We ran DFT-HSE06 on CdMg<sub>7</sub>S<sub>6</sub>Se<sub>2</sub> (P3m1) and found that its computed minimum direct energy gap is 3.432 eV and its hole effective mass (harmonic mean over directions) is 0.680 m₀.
We ran vdW-DF-cx on chalcopyrite CuBS<sub>2</sub> (ε<sub>biax</sub> = +0.8% in the (100) plane) and found that its computed minimum direct energy gap is 1.780 eV. Measurements on CuBS2 (I-42d) find an optical gap of 3.61 eV (at an unstated temperature, by diffuse reflectance, on a powder).
We ran B1WC on 3R delafossite YCuO<sub>2</sub> (ε<sub>biax</sub> = +2.4% in the (10-10) plane) and found that its computed minimum direct energy gap is 4.027 eV.
We ran GW (G₀W₀@r²SCAN) on Cd3Zn3SSe5 (Cm) and found that its computed minimum direct energy gap is 2.054 eV.
When PbMg<sub>2</sub>SeTe<sub>2</sub> (Cm) is calculated with r²SCANh, the computed minimum direct energy gap is 2.619 eV.
We ran PBEsol+D3(BJ) on Ga5Al3TeSe7 (P3m1) (at 6 GPa) (remark: doubtful: the gap is so narrow that the bands may be crossed or inverted) and found that its computed minimum direct energy gap is 0.835 eV.
When CuAuAl<sub>2</sub>Se<sub>4</sub> (I-4) (4 GPa) is calculated with DFT-r2SCAN, the computed minimum direct energy gap is 1.309 eV.
When C<sub>14</sub>H<sub>8</sub>S<sub>2</sub> (P2<sub>1</sub>/c) is calculated with rVV10, the computed minimum direct energy gap is 2.533 eV. Measurements on it find an optical gap of 3.25 eV (powder, absorption edge in diffuse reflectance).
When ZnIn<sub>4</sub>As<sub>4</sub>S (R3m) is calculated with DFT-HSE06, the computed minimum direct energy gap is 0.584 eV.
We ran B1WC on ZnSc2GeN4 (I-42m) and found that its computed minimum direct energy gap is 4.104 eV.
When TiSHBr (R3m) is calculated with rVV10, the computed minimum direct energy gap is 1.263 eV.
We ran SCAN0 on B8 MgTe and found that its computed minimum direct energy gap is 3.869 eV. Measurements on MgTe (F-43m) find a band gap of 3.6 eV.
When CH<sub>7</sub>Ga<sub>3</sub>O (P-1) is calculated with HSE06+D3(BJ), the computed minimum direct energy gap is 3.729 eV.
When CsK<sub>3</sub>S<sub>2</sub> (P-4m2) is calculated with DFT-HSE06, the computed minimum direct energy gap is 3.099 eV and the hole effective mass (harmonic mean over directions) is 2.189 m₀.
When K2SnSeTe (P21/m) (+0.75% uniaxial strain along [010]) is calculated with DFT-r2SCAN, the computed minimum direct energy gap is 1.325 eV.
We ran r²SCANh on Sb<sub>2</sub>Sc<sub>2</sub>Se<sub>3</sub>Te<sub>3</sub> (R3m) (ε<sub>biax</sub> = -1.5% in the (0001) plane) and found that its computed minimum direct energy gap is 1.209 eV.
When Pb3Cd2Te5 (R-3m) is calculated with DFT-HSE06, the computed minimum direct energy gap is 1.274 eV.
We ran rev-vdW-DF2 on N (Cmcm) (at 4.5 GPa) and found that its computed minimum direct energy gap is 6.157 eV. As measured, N2 (Pa-3) has an optical gap of 8.5 eV (film, 6 K, VUV absorption).
When Mn<sub>6</sub>Te<sub>5</sub>S (R3) (+1.6% strain along [11-20], no Poisson relaxation) is calculated with DFT-r2SCAN, the computed minimum direct energy gap is 1.125 eV.
We ran DFT-HSE06 on 3R-LaCuO<sub>2</sub> (ε<sub>biax</sub> = -3% in the (11-20) plane) and found that its computed minimum direct energy gap is 3.825 eV, its strain energy per atom is 21.01 meV/atom and its mean in-plane stress (negative in compression) is -6.327 GPa.
We ran DFT-HSE06 on Sr<sub>2</sub>ZrPbO<sub>6</sub> (I4/m) (same cell size and shape as Sr<sub>2</sub>ZrRuO<sub>6</sub>) and found that its computed minimum direct energy gap is 4.814 eV.
We ran GW (G₀W₀@HSE06) on BaCuAlF<sub>6</sub> (P312) (1.5 GPa) and found that its computed minimum direct energy gap is 5.338 eV.
We ran DFT-HSE06 on Ca6HfS8 (Fm-3m) (-1.5% uniaxial strain along [111]) and found that its computed minimum direct energy gap is 3.221 eV, its hole effective mass (harmonic mean over directions) is 0.669 m₀, its strain energy per atom is 1.475 meV/atom and its uniaxial stress (tension positive) is -1.202 GPa.
We ran DSH on CsSrCaO<sub>6</sub>I (R3) and found that its computed minimum direct energy gap is 6.561 eV.